DFT results

When orthorhombic BaSCl (Immm) is calculated with HSE, the theoretical smallest direct gap is 3.43 eV.
When tetragonal BeCu2SiTe4 (I-4) is calculated with HSE, the theoretical smallest direct gap is 1.68 eV.
We ran HSE on hexagonal MgCs6S4 (P63mc) and found that its theoretical smallest direct gap is 2.74 eV and its theoretical SOC-corrected band gap is 2.74 eV.
When alpha-PbO2-type SnO2 (Pbcn) is calculated with HSE, the theoretical smallest direct gap is 3.21 eV and the theoretical SOC-corrected band gap is 3.22 eV. When SnO2 (Pbcn) is measured, the band gap is 3.74 eV (film, optical transmission).
We ran HSE on orthorhombic Ta3Ti5Ba3LiO21 (Cmc21) and found that its theoretical smallest direct gap is 3.86 eV.
When rhombohedral magnesium orthotellurate (R-3) is calculated with r2SCANh, the theoretical smallest direct gap is 5.30 eV, the theoretical SOC-corrected band gap is 5.06 eV, the density is 4.51 g/cc and the energy above the convex hull of competing phases is -50 meV/atom. In the lab, it shows a density of 4.45 g/cm³ (single crystal, X-ray density, X-ray diffraction).
When In3AsP2 (Imm2) is calculated with HSE, the theoretical smallest direct gap is 1.04 eV.
When triclinic Ti3La2CaSr2O12 (P1) is calculated with HSE, the theoretical smallest direct gap is 4.11 eV.
When rhombohedral BaTiO3 (R3m) is calculated with HSE, the theoretical smallest direct gap is 4.33 eV and the theoretical SOC-corrected band gap is 3.95 eV. As measured, BaTiO3 (P4mm) has a smallest direct gap of 3.05 eV (298 K, optical absorption). As measured, BaTiO3 (tetragonal, P4mm) has a band gap of 3.3 eV.
We ran HSE on chalcopyrite zinc silicon diarsenide (I-42d) and found that its theoretical smallest direct gap is 1.75 eV and its theoretical SOC-corrected band gap is 1.68 eV. In experiments on it, the smallest direct gap is 2.13 eV (chalcopyrite, 300 K, A transition, pseudodirect material) and the band gap is 1.7 eV (chalcopyrite, 300 K, direct).
When monoclinic HgAg2SiTe2Se2 (C2) is calculated with HSEsol, the theoretical smallest direct gap is 1.18 eV, the theoretical SOC-corrected band gap is 1.02 eV, the density is 6.42 g/cc and the energy above the convex hull of competing phases is 54 meV/atom.
When LaCuOTe (P4/nmm) is calculated with HSE, the theoretical smallest direct gap is 2.17 eV and the theoretical SOC-corrected band gap is 1.94 eV. Experimentally, LaCuOTe (P4/nmm) has a band gap of 2.31 eV (P4/nmm, 298 K, bulk) and a band gap of 2.31 eV (298 K, bulk sample).